Formula  Symmetry  System  Method  Remark  Result  measured
hexagonal Sc₃RuCoGa₄  P-6  -  MACE-MPA-0 (machine-learned potential)  -  volume 16 Å³/atom  -
orthorhombic Ta₅VCo₁₀  Immm  -  PET-OMat-S (machine-learned potential)  -  transverse speed of sound in a polycrystal 2.429 km/s; elastic Debye temperature 346.8 K  -
MnPd2In  Fm-3m  (110) surface, 8.9 Å film  HSE  -  theoretical band gap 0.0 eV  -
In2GaP3  Pmm2  As substituting for P (site 4 of 4), 1 in 12  HSE  doubtful: it includes the strain energy of another functional's geometry  substitution energy 0.0 eV  -
hexagonal Sr₂CoCuP₂  P-6m2  (11-20) surface plane, 5.9 Å thin film  GGA-PBEsol  -  work function 3.1 eV  -
La2O  P4/mmm  neutral O vacancy, 24-atom cell  r²SCAN  -  mean outward shift of the defect site's first shell of neighbours 0.115 Å; largest shift of a host atom 0.147 Å  -
monoclinic MgPt₂Si₂  C2/m  neutral C at an interstitial site (Cᵢ), 30-atom host supercell, chemical potentials taken from the elemental phases  HSE  doubtful: it includes the strain energy of another functional's geometry  formation energy 2.7 eV  -
hexagonal KBaBi  P6₃/mmc  (11-20) surface plane, 12.1 Å thin film  HSE  -  theoretical band gap 0.3 eV  -
trigonal ZrTaSe₄  P-3m1  substitutional Bi on the Se site (BiSe) (next to 3 Ta), 1-in-16 replacement  r²SCAN+D3(BJ)  -  lattice constant a 3.640 Å; lattice constant c 12.55 Å; mean distance from the doped site to its 3 nearest neighbours 2.939 Å; change in volume per atom 1.593 %  -
trigonal SrBi₂O₆  P-31m  (11-20) surface plane, 11.2 Å thin film  GGA-PBEsol  -  surface energy 1.0 J/m2  -
orthorhombic HfTa₂NbC₄  Pmm2  substitutional Sn on the Ta site (SnTa) (site 2 of 2), 1-in-8 replacement  HSE12  -  density of states within about 0.4 eV of the Fermi level 0.210 states/eV per atom  -
orthorhombic Rh₂Si  Pnma  -  MACE-MPA-0 (machine-learned potential)  -  formation energy -0.7 eV/atom  -
HfTa5Mn6  Cmmm  (010) surface, 6.5 Å film  PBEsol+DMFT  -  largest lasting moment of a d shell in the paramagnet 1.015 μB; largest instantaneous moment of a d shell 2.213 μB; mass enhancement of the quasiparticles 1.808  -
hexagonal RbScSe₂O₆  P6₃mc  substitutional S on the O site (SO) (4-fold site), 1-in-24 replacement  r²SCAN+rVV10  -  theoretical widest gap near the Fermi level 3.517 eV; theoretical gap between filled and empty levels 3.517 eV  undoped RbScSe2O6 (P63mc): optical gap 4.9 eV (298 K, UV-vis diffuse reflectance)
cubic KYRuH₆  F-43m  -  HSE  -  theoretical widest gap near the Fermi level 3.692 eV; theoretical gap between filled and empty levels 3.692 eV  -
monoclinic BaHBr₂  Pm  -  GGA-PBEsol  -  mean electron effective mass 0.84 m_e  -
In5AlP6  R3  -  r²SCANh  -  theoretical band gap 2.0 eV  -
orthorhombic In₃GaSe₃S  Pmc2₁  freestanding sheet, 2L  HSE06+D3  doubtful  electron affinity 4.3 eV  -
trigonal Ga₆P₅Sb  P3m1  neutral vacant Ga site (VGa) (site 5 of 6), 48-atom host supercell, chemical potentials taken from the elemental phases  r²SCAN+rVV10  doubtful  formation energy 3.5 eV  -
tetragonal YCuMnGe₂  I-4m2  -  PBEsol+DMFT  -  largest lasting moment of a d shell in the paramagnet 3.113 μB; largest instantaneous moment of a d shell 3.345 μB  -
PdFe5Pt  Cm  -  SevenNet-0 (machine-learned potential)  -  bulk modulus 160 GPa  -
monoclinic TeSe₂  C2  freestanding sheet, 5L  SCAN+rVV10  -  electron affinity 4.2 eV  -
Ti2PtNiSi2  R3m  Nb substituting for Ti (10-fold site), 1 in 8  HSE  doubtful: it includes the strain energy of another functional's geometry  substitution energy 1.3 eV  -
monoclinic NaCdSbS₃  C2/c  (110) surface plane, 8.5 Å thin film  HISS  doubtful: it includes the strain energy of another functional's geometry  surface energy 0.4 J/m2  -